DFT results

| Compound | Space group | System | observed | Functional | Remark | Result |
|---|---|---|---|---|---|---|
| LiScSeTe | #156 | - | - | PET-MAD-S 1.6 (machine-learned potential) | - | lowest Γ-point phonon frequency excluding acoustic modes (imaginary reported as negative) 93.56 cm-1; average lattice thermal conductivity at 300 K 6.293 W/mK; lattice thermal conductivity κ_⊥ (normal to c) at 300 K 7.831 W/mK; κ_L,c(300 K) 3.217 W/mK; lattice thermal conductivity (κ_xx + κ_yy + κ_zz)/3 at 300 K with one isotope per element 6.410 W/mK |
| w-boron nitride | #186 | +3.38% shear strain between [1-100] and [11-20] | unstrained BN (cubic, F-43m): electronic permittivity = 4.5 (300 K); unstrained BN (zincblende, F-43m): refractive index = 2.1 | DFT-PBEsol | - | lowest Γ-point phonon frequency excluding acoustic modes (imaginary reported as negative) 466.8 cm-1; relative permittivity ε_r (electronic contribution, averaged over directions) 4.650; directionally averaged long-wavelength refractive index 2.156 |
| ordered Ba0.5Ca0.5CuP | #164 | - | - | DFT-r2SCAN | - | lowest Γ-point phonon frequency excluding acoustic modes (imaginary reported as negative) 90.34 cm-1 |
| Hg3Se2Te | #44 | - | - | AM05 | - | lowest Γ-point phonon frequency excluding acoustic modes (imaginary reported as negative) 22.87 cm-1 |
| ordered Cd0.5Hg0.25Zn0.25Te | #8 | - | - | DFT-HSE06 | - | lowest Γ-point phonon frequency excluding acoustic modes (imaginary reported as negative) 27.01 cm-1 |
| Ni3SnN | #221 | +3% biaxial strain in the (111) plane | - | DFT-r2SCAN | - | lowest Γ-point phonon frequency excluding acoustic modes (imaginary reported as negative) -79.10 cm-1 |
| Ba4Hf3O10 | #139 | +1.5% shear strain between [100] and [001] | - | DFT-PBEsol | - | lowest Γ-point phonon frequency excluding acoustic modes (imaginary reported as negative) 50.06 cm-1 |
| Cu5Ga | #65 | - | - | PET-OMat-S (machine-learned potential) | - | lowest Γ-point phonon frequency excluding acoustic modes (imaginary reported as negative) 129.5 cm-1 |
| Al7P2As4Sb | #160 | - | - | PET-OMAD-S (machine-learned potential) | - | lowest Γ-point phonon frequency excluding acoustic modes (imaginary reported as negative) 35.67 cm-1; average lattice thermal conductivity at 300 K 24.28 W/mK; lattice thermal conductivity κ_⊥ (normal to c) at 300 K 28.91 W/mK; κ_L,c(300 K) 15.02 W/mK; lattice thermal conductivity (κ_xx + κ_yy + κ_zz)/3 at 300 K with one isotope per element 24.38 W/mK |
| rhombohedral tungsten disulphide | - | +1.5% biaxial strain in the (0001) plane | unstrained WS2 (P63/mmc): thermal conductivity = 53 W/(m K) (bilayer), thermal conductivity = 124 W/(m K) (in the basal plane, 295 K), thermal conductivity = 2.9 W/(m K) (along c, 295 K, frequency-domain thermoreflectance) | rev-vdW-DF2 | - | lowest Γ-point phonon frequency excluding acoustic modes (imaginary reported as negative) 286.5 cm-1; average lattice thermal conductivity at 300 K 107.1 W/mK; lattice thermal conductivity κ_⊥ (normal to c) at 300 K 158.9 W/mK; κ_L,c(300 K) 3.424 W/mK; lattice thermal conductivity (κ_xx + κ_yy + κ_zz)/3 at 300 K with one isotope per element 144.6 W/mK |
| manganese(IV) oxide | #58 | at 4.5 GPa | - | DFT (LDA) | - | lowest Γ-point phonon frequency excluding acoustic modes (imaginary reported as negative) 200.9 cm-1 |
| GaInS2 | R3m | - | - | MACE-MPA-0 (machine-learned potential) | - | lowest Γ-point phonon frequency excluding acoustic modes (imaginary reported as negative) 35.14 cm-1 |
| MgAuIn | #216 | - | - | optPBE-vdW | - | lowest Γ-point phonon frequency excluding acoustic modes (imaginary reported as negative) 119.6 cm-1 |
| TiZrIn | P63/mmc | - | - | PET-OMat-S (machine-learned potential) | - | lowest Γ-point phonon frequency excluding acoustic modes (imaginary reported as negative) 59.93 cm-1 |
| ZnInGaS4 | #82 | - | - | PET-OMAD-S (machine-learned potential) | - | lowest Γ-point phonon frequency excluding acoustic modes (imaginary reported as negative) 85.48 cm-1 |
| Si3Ge2Sn | #119 | -2.4% uniaxial strain along [001] | - | GFN1-xTB (tight binding) | - | lowest Γ-point phonon frequency excluding acoustic modes (imaginary reported as negative) 48.37 cm-1 |
| RbScTe2 | #166 | +1% uniaxial strain along [1-100] | - | DFT-PBEsol | - | lowest Γ-point phonon frequency excluding acoustic modes (imaginary reported as negative) 67.09 cm-1 |
| Fe2GaV | #225 | -2.25% biaxial strain in the (001) plane, other dimensions held | - | DFT-PBEsol | - | lowest Γ-point phonon frequency excluding acoustic modes (imaginary reported as negative) 230.0 cm-1 |
| AuGeAs2 | #12 | +3% biaxial strain in the (100) plane | - | DFT-PBEsol | - | lowest Γ-point phonon frequency excluding acoustic modes (imaginary reported as negative) 50.59 cm-1 |
| ordered MgSe0.125S0.125Te0.75 | #6 | +2% uniaxial strain along [010] | - | DFT-HSE06 | - | lowest Γ-point phonon frequency excluding acoustic modes (imaginary reported as negative) 44.97 cm-1 |
| calcium dioxide | #15 | +2% uniaxial strain along [010] | unstrained CaO2 (tetragonal, I4/mmm): refractive index = 1.895 (at 589 nm) | r²SCAN+D4 | - | lowest Γ-point phonon frequency excluding acoustic modes (imaginary reported as negative) 173.1 cm-1; relative permittivity ε_r (electronic contribution, averaged over directions) 3.205; directionally averaged long-wavelength refractive index 1.790 |
| Ti2MoAlC2 | P63mc | - | - | PET-OMat-S (machine-learned potential) | - | lowest Γ-point phonon frequency excluding acoustic modes (imaginary reported as negative) 69.05 cm-1 |
| Sr2AlNbO6 | I4/m | - | - | BEEF-vdW | doubtful | lowest Γ-point phonon frequency excluding acoustic modes (imaginary reported as negative) 33.56 cm-1 |
| hcp Cd | P63/mmc | -0.75% uniaxial strain along [11-20] | - | MACE-MPA-0 (machine-learned potential) | - | lowest Γ-point phonon frequency excluding acoustic modes (imaginary reported as negative) 28.61 cm-1 |